Calculations on orthorhombic Rb2Pd3Te4 (Fddd) with rev-vdW-DF2 yield a mean atomic volume of 31.6 A^3/atom.

With LAK, we obtain for CaS3 (Pmm2) (at 2 GPa) (remark: doubtful: the k-mesh, or the interpolation on it, may be too coarse) a mean atomic volume of 21.3 A^3/atom.

Calculations on orthorhombic MgAlB2C2 (Pmm2) with PET-OMat-S (machine-learned potential) yield a mean atomic volume of 10.7 A^3/atom.

Calculations on tetragonal CsTi2CP (P4mm) with PET-OMAD-S (machine-learned potential) yield a mean atomic volume of 23.8 A^3/atom.

With DFT (PBEsol), we obtain for Y3Ge6N11 (P4bm) a mean atomic volume of 13.3 A^3/atom.

Calculations on orthorhombic ZrTiH2 (Pmmm) with DFT (PBEsol) yield a mean atomic volume of 11.2 A^3/atom.

Calculations on orthorhombic MgZnO2 (Pmn21) with PBEsol+D3(BJ) yield a mean atomic volume of 11.7 A^3/atom.

Calculations on cubic Mo6GaSb (Pm-3) with DFT (PBE) yield a mean atomic volume of 16.0 A^3/atom.

With DFT (PBE), we obtain for rhombohedral CsLiTa2O6 (R3m) a mean atomic volume of 13.7 A^3/atom.

With vdW-DF-C09, we obtain for BaHfPt2 (Amm2) (remark: doubtful: it relaxed to a cell whose proportions differ from the given one's by over 8%) a mean atomic volume of 24.0 A^3/atom.

With DFT (PBEsol), we obtain for tetragonal Cs2GeSnBr2Cl4 (I4/mmm) a mean atomic volume of 32.2 A^3/atom.

With CHGNet 0.3.0+D3(BJ) (machine-learned potential), we obtain for orthorhombic W3MoSe8 (Pmm2) a mean atomic volume of 20.0 A^3/atom.

Calculations on tetragonal CaMnSO2 (P4/mmm) with MACE-MPA-0 (machine-learned potential) yield a mean atomic volume of 14.6 A^3/atom.

With SevenNet-0 (machine-learned potential), we obtain for HfW2MoN2 (P4mm) a mean atomic volume of 12.6 A^3/atom.

With SevenNet-0 (machine-learned potential), we obtain for rhombohedral HfGe4SiN8 (R3m) (-0.8% equibiaxial strain in (10-10)) a mean atomic volume of 10.5 A^3/atom.

Calculations on B1 strontium sulfide with PET-OMAD-S (machine-learned potential) yield a mean atomic volume of 26.6 A^3/atom. Measurements on it find a volume of 27.27 Å³/atom (diffraction).

With PET-MAD-S 1.6+D3(BJ) (machine-learned potential), we obtain for double perovskite Ba2ZnMoO6 (at 12 GPa) a mean atomic volume of 12.3 A^3/atom.

Calculations on monoclinic GaAlAs2 (Cm) with PET-MAD-S 1.6 (machine-learned potential) yield a mean atomic volume of 22.9 A^3/atom.

Calculations on tetragonal HfZr2TiO8 (P-42m) (at 7.5 GPa) with PBE+U yield a mean atomic volume of 10.7 A^3/atom.

With DFT (PBE), we obtain for hexagonal Li2ZnNbO4 (P-6m2) a mean atomic volume of 11.3 A^3/atom.

Calculations on monoclinic Ta3Nb2C5 (C2/m) (ε_[010] = +1%, uniaxial) with DFT-LDA yield a mean atomic volume of 10.9 A^3/atom.

Calculations on tetragonal AgH2N (I-4) (at 2 GPa) with DFT (PBEsol) yield a mean atomic volume of 9.9 A^3/atom.

With DFT (PBE), we obtain for cubic LaHF (F-43m) (at 12 GPa) a mean atomic volume of 14.4 A^3/atom.

Calculations on monoclinic lead selenite (P21/m) with DFT-LDA yield a mean atomic volume of 15.0 A^3/atom. In experiments on PbSeO3 (P21/m), the volume is 16.00 Å³/atom (diffraction).